DFT results

Cs2Hg3I8 [Cm], on the r2SCAN+rVV10 structure by HISS -> computed least direct gap 2.95 eV
B₅CdK₃O₁₀ [#14] by r2SCAN+D4 -> computed least direct gap 4.60 eV
AlO₃Sc perovskite by HSEsol -> computed least direct gap 6.81 eV
tetragonal CsAuI3 perovskite [I4/mmm], on the r2SCAN+rVV10 structure by CAM-B3LYP -> computed least direct gap 2.73 eV [expt.: optical gap = 1.31 eV (distorted perovskite, optical reflectivity)]
spherocobaltite (CCoO₃) by HSE06+D3 (remark: D3 may have made this false) -> computed least direct gap 4.71 eV
marcasite-type As₂Ru, at the r2SCAN geometry by DD-RSH-CAM with spin-orbit coupling -> computed least direct gap 1.35 eV
CsErSe₃Zn [#63], cell and ions relaxed in r2SCAN+rVV10 by an optimally tuned hybrid (remark: 4f levels left out) -> computed least direct gap 3.89 eV [expt.: optical gap = 2.56 eV (for the face normal to the 10.9 Å axis, at an unstated temperature, by optical absorption, on a single crystal)]
Cs2HgSe2 [Pbam] by PBE -> computed least direct gap 1.85 eV [expt.: optical gap = 3.0 eV (at an unstated temperature, by diffuse reflectance, on a powder)]
Tl2TeBr6 [P4/mnc], on the r2SCAN+rVV10 structure by PBE0 -> computed least direct gap 3.50 eV [expt.: optical gap = 2.06 eV (optical)]
RbFeMo2O8 [P-3m1] by r2SCANh -> computed least direct gap 3.47 eV
Tl2CdSnSe4 [I-42m] by B3LYP -> computed least direct gap 1.93 eV [expt.: band gap = 1.39 eV (optical)]
K2PdSe10 [Pbam] by r2SCAN -> computed least direct gap 1.10 eV
orthorhombic CKN [#59] by HSE06 -> computed least direct gap 7.19 eV
Pb2NbO2(SeO3)2Cl [P21], on the r2SCAN structure by GLLB-SC -> computed least direct gap 4.19 eV
cubic O₇P₂Si [#205] by HSEsol -> computed least direct gap 8.07 eV
Tl3PS4 [Pnma] by PBE0 -> computed least direct gap 3.76 eV [expt.: band gap = 2.2 eV (from P K emission and absorption edges, error 0.3 eV, X-ray emission and absorption)]
MnPSe₃ [#148] by rVV10 -> computed least direct gap 0.95 eV [expt.: optical gap = 2.27 eV (at an unstated temperature, by optical absorption)]
Heusler HfRu₂Sn by r2SCAN0 -> computed least direct gap 1.10 eV
zinc-blende GaSb [F-43m], on the r2SCAN+rVV10 structure by PBEsol-1/2 -> computed least direct gap 0.84 eV [expt.: band gap = 0.72 eV (sphalerite)]
rhombohedral I₃Sb [#148], cell and ions relaxed in r2SCAN+rVV10 by r2SCAN0 -> computed least direct gap 3.39 eV [expt.: band gap = 2.3 eV]
chalcopyrite CuInS2 [I-42d] by r2SCAN -> computed least direct gap 0.36 eV [expt.: band gap = 1.53 eV (chalcopyrite, 300 K)]
Na3WO4Cl [P4/nmm] by r2SCAN+rVV10 -> computed least direct gap 5.28 eV
tetragonal Br₅CsPb₂ by revTPSS -> computed least direct gap 3.47 eV
monazite-type LaO₄V, at the r2SCAN geometry by LC-ωPBE -> computed least direct gap 10.84 eV
zinc-blende BrCu by HSEsol -> computed least direct gap 2.08 eV [expt.: band gap = 2.99 eV (zincblende)]
NaO₄V₂ [#15] by HSE06+D3 -> computed least direct gap 1.49 eV
antigorite m = 17 (H₆₂Mg₄₈O₁₄₇Si₃₄) by r2SCANh -> computed least direct gap 6.08 eV
ZB InP, cell and ions relaxed in r2SCAN+rVV10 by mBJ -> computed least direct gap 1.55 eV [expt.: band gap = 1.35 eV (sphalerite, at Γ)]
Ba₂In₂Se₅ [#61] by r2SCANh -> computed least direct gap 2.50 eV
Li(H2SeO3)(HSeO3) [Pc], on the r2SCAN structure by GLLB-SC -> computed least direct gap 6.97 eV [expt.: optical gap = 4.9 eV (single crystal, 298 K, approximate value, optical absorption edge)]
B₃Ca₅FO₉ [#8], at the r2SCAN geometry by r2SCAN0 -> computed least direct gap 7.10 eV
BiO₁₂P₃Pb₃ [#9], at the r2SCAN geometry by DD-RSH-CAM with spin-orbit coupling -> computed least direct gap 5.60 eV